DFT results

Crystal  Space group  Case  Theory  Remark  Result  measured
FeSi-type chromium monosilicide  -  -  r²SCAN  -  volume 11.8 Å³ per atom  volume = 12.33 Å³/atom (diffraction)
trigonal Cu2Ni3Ag  P-3m1, trigonal  on the lattice of CoNi3Cu2  HSEsol  -  density of states within about 0.4 eV of the Fermi level 0.233 states/eV per atom; spin polarisation near the Fermi level 2.05 %; largest spin moment on one atom 0.859 μB  -
C28H12F4N4O2S2  P-1  at 4 GPa  PET-MAD-S 1.6+D3(BJ) (machine-learned potential)  -  volume 9.4 Å³ per atom  C28H12F4N4O2S2 (P-1) at ambient pressure: volume = 11.58 Å³/atom (298 K, diffraction)
tetragonal Fe2Mn4GeSi  P-4m2, tetragonal  -3.6% biaxial strain in the (001) plane, other dimensions held  r²SCAN  doubtful  density of states within about 0.2 eV of the Fermi level 0.294 states/eV per atom; spin polarisation near the Fermi level 90.13 %; largest spin moment on one atom 2.573 μB  -
Cs2CrF4  I4/mmm  -  HSE  not the ground state  net magnetic moment 0.00 μB per atom  -
cinnabar (mercury(II) sulfide)  P3221, trigonal  -0.75% biaxial strain in the (11-20) plane  r2SCAN+rVV10  -  calculated band gap 1.88 eV  unstrained HgS (P3221): band gap = 2.0 eV
cubic Ag7Co  Fm-3m, cubic  -  r²SCAN  not the ground state  calculated band gap 0.00 eV  -
monoclinic ordered WS0.75Se1.25  Pm, monoclinic  +0.8% biaxial strain in the (001) plane  PET-MAD-S 1.6+D3(BJ) (machine-learned potential)  -  energy relative to the unstrained cell 2.071 meV/atom; mean in-plane stress, positive in tension 2.084 GPa  -
hexagonal ZnS (zinc monosulfide)  P63mc, hexagonal  +3% biaxial strain in the (0001) plane  r²SCAN  -  lattice constant a 3.924 Å; lattice constant c 42.77 Å; density 3.972 g/cm³; mean distance to the nearest neighbour 2.341 Å; shortest distance from Zn to its first shell of neighbours 2.337 Å; longest distance from Zn to its first shell of neighbours 2.379 Å  unstrained ZnS (phase not stated): density = 4.1 g/cm³ (Ag-activated, small amount)
orthorhombic NbMoS4  Pmma, orthorhombic  -  rVV10  -  density of states within about 0.4 eV of the Fermi level 0.559 states/eV per atom; shear modulus (Hill average) 27.77 GPa; Young's modulus (Hill average) 71.06 GPa; highest zone-centre vibration of the computed cell 399.4 cm⁻¹; energy relative to the Pmmn order 0.924 meV/atom; Poisson's ratio (Hill average) 0.279  -
ε-tantalum(III) nitride  P-62m, hexagonal  +3% uniaxial strain along [1-100]  TM  -  calculated band gap 0.00 eV  unstrained TaN (ε, hexagonal, P-62m): band gap = 0 eV (a metal, no gap)
orthorhombic CuC2N3 (copper(I) dicyanamide)  Cmcm, orthorhombic  +3.6% shear strain between [001] and [100]  r²SCAN  -  onset of strong absorption (10 per μm) 2.784 eV; reflectance at 589 nm 17.55 %; refractive index at 589 nm 2.442; extinction coefficient at 589 nm 0.000; refractive index at 193 nm 1.603; extinction coefficient at 193 nm 1.150  -
Rb2PdH6  Fm-3m  -  MGGAC  -  mean electron effective mass 0.72 electron masses  -
RuSb4  C2221  -  r2SCAN+D3(BJ)  -  calculated band gap 0.37 eV  -
UCo2P2  P4/nmm  -  r²SCAN  -  transverse speed of sound in a polycrystal 3.053 km/s; elastic Debye temperature 422.3 K  -
orthorhombic NiNb5  Cmmm, orthorhombic  +1% uniaxial strain along [001]  GGA-PBEsol  -  volume 16.4 Å³ per atom  unstrained NiNb5 (Fd-3m): volume = 16.44 Å³/atom (diffraction)